* Ba2AgO3 (space group Immm): r2SCAN volume per atom 18.2 Å³/atom
* MgZr6Sn (space group P-6m2): r2SCAN net magnetization 0.00 μ_B/atom
* Sc5Cu2Sb (space group I4/mcm): r2SCAN net magnetization 0.00 μ_B/atom
* ZrTa2C2(01-15) surface (space group R-3m): r2SCAN+rVV10 electron work function 4.17 eV
* RbCa2As5 (space group Cmc21): r2SCAN+rVV10 volume per atom 25.7 Å³/atom
* CuV(PO4)2 (space group P21/m): r2SCAN+U net magnetization 0.00 μ_B/atom
* Ni2NbSn (space group Fm-3m): r2SCAN volume per atom 14.5 Å³/atom [experiment: volume = 14.74 Å³/atom (diffraction)]
* Mg6Ga7O16 (space group I-43d): r2SCAN formation energy -2.24 eV per atom
* In4SbTe3 (space group I4/mmm): r2SCAN+rVV10 surface energy of the most stable facet and termination 0.40 J/m2, work function of the most stable termination of the lowest-energy surface 4.45 eV
* Na3CdRh8O16 (space group Pm): r2SCAN net magnetization 0.11 μ_B/atom
* LiZn2Ga(0 0 1) surface (space group Pmmn): r2SCAN (remark: on (001), C next to Li, H to Li and Zn) dissociation barrier of adsorbed CH4 (r2SCAN) 2.26 eV, r2SCAN activation energy for CH4 dissociation from the gas phase 2.156 eV, r²SCAN transition state energy for dissociative chemisorption of CH4 2.16 eV
* SrP3 (space group C2/m): HSE06 formation energy -0.73 eV per atom
* YSc2Sn (space group Cmcm): r2SCAN density 4.70 g/cc, decomposition energy (negative if stable) 23 meV/atom, cohesive energy Ec 4.41 eV per atom, DOS(EF) 0.65 per eV per atom
* Li5InSe4 (space group P21/m): r2SCAN+rVV10 density 3.83 g/cc, decomposition energy (negative if stable) 32 meV/atom, cohesive energy Ec 3.38 eV per atom
* Zr4CN (space group Imma): PBEsol formation energy -1.02 eV per atom
* Ca2Bi2Te5 (space group P-3m1): rev-vdW-DF2 volume per atom 33.7 Å³/atom